Computed values

DFT (r2SCAN) run on SrNbN3 (space group Immm) finished: average volume per atom = 17.3 Å^3/atom
DFT (r2SCAN) run on CuIrO2 (space group P63/mmc) finished: average volume per atom = 12.2 Å^3/atom
DFT (r2SCAN) run on Fe3GaN4 (space group I-42m) finished: average volume per atom = 11.2 Å^3/atom
r2SCAN+rVV10 run on VBSeS3 (space group C2/m) finished: average volume per atom = 19.0 Å^3/atom
DFT (r2SCAN) run on MgInO2 (space group Immm) finished: average volume per atom = 13.1 Å^3/atom
DFT (r2SCAN) run on Zn3MoN4 (space group I-42m) finished: average volume per atom = 12.1 Å^3/atom [lab value: Zn3MoN4 (Pmn21): volume 12.33 Å³/atom (295 K, diffraction)]
r2SCAN+U run on CoFeSc2AlO7 (space group P63mc) finished: average volume per atom = 11.0 Å^3/atom
r2SCAN+rVV10 run on Bi2Sn2O5 (space group P21) finished: average volume per atom = 16.6 Å^3/atom
r2SCAN+rVV10 run on La2Pd2S5 (space group C2/m) finished: average volume per atom = 22.6 Å^3/atom
r2SCAN+rVV10 run on InAlNbTe5 (space group P21) finished: average volume per atom = 33.0 Å^3/atom
DFT (r2SCAN) run on FeScGaAlN4 (space group P-3m1) finished: average volume per atom = 11.1 Å^3/atom
DFT (r2SCAN) run on LiNb24O24 (space group Pm-3m), no spin finished: average volume per atom = 12.3 Å^3/atom